First-principles data

Calculations on InGe3Bi (P21/m) with r2SCAN+rVV10 yield a volume of 23.6 A^3/atom.
With r2SCAN, we obtain for Ca3VN3 (Cmcm) a volume of 15.8 A^3/atom. When it is measured, the volume is 16.02 Å³/atom (diffraction).
With r2SCAN, we obtain for CoSi26C27 (F-43m) a volume of 10.4 A^3/atom.
With r2SCAN, we obtain for BaAg2SiS4 (I222) a volume of 23.2 A^3/atom.